Simulation summary

| compound | space group | case | functional | remark | result | measured |
|---|---|---|---|---|---|---|
| Mn₆TaSi₆ | P6/mmm, hexagonal | - | r2SCAN meta-GGA | - | bulk elastic modulus 181 GPa | - |
| Sr3SiO5 | P63mc | - | r2SCAN meta-GGA | - | atomic volume 15.9 Å³/atom | Sr3SiO5 (P4/ncc): volume = 14.44 Å³/atom (diffraction) |
| LiAg3Ta4O12 | R3 | - | r2SCAN meta-GGA | - | bulk elastic modulus 147 GPa | - |
| kesterite CZTSe | - | - | HSE06 hybrid DFT | - | computed E_g (direct) 0.88 eV; computed E_g (with SOC) 0.81 eV; density ρ 5.54 g cm⁻³; signed distance to the hull of all other phases (positive above) -13 meV/atom | band gap = 1.05 eV (kesterite, direct, at zone centre, diffuse reflectance and transmission), band gap = 0.95 eV (tetragonal (kesterite or stannite), 300 K, spectroscopic ellipsometry), density = 5.67 g/cm³ |
| W₂BiO₆ | C2/c, monoclinic | - | r2SCAN meta-GGA | - | density ρ 9.75 g cm⁻³; signed distance to the hull of all other phases (positive above) 105 meV/atom; density of states at the Fermi energy 0.35 per eV per atom | - |
| Sc₂Ca₅O₈ | C2/m, monoclinic | - | r2SCAN meta-GGA | - | bulk elastic modulus 115 GPa | - |
| Cs2HfI6 | Fm-3m | (111) surface, against: water | band alignment in G0W0 (on r2SCAN's bands) | about 0.5 eV less on a face of like energy | G₀W₀ band-edge margin for HER at pH 7 1.02 eV; limiting overpotential available for splitting neutral water at the most stable facet from one-shot GW 1.02 eV | - |
| melilite-type Be₂Y₂SiO₇(211) surface | - | - | r2SCAN meta-GGA | - | surface energy γ 1.67 J m⁻² | - |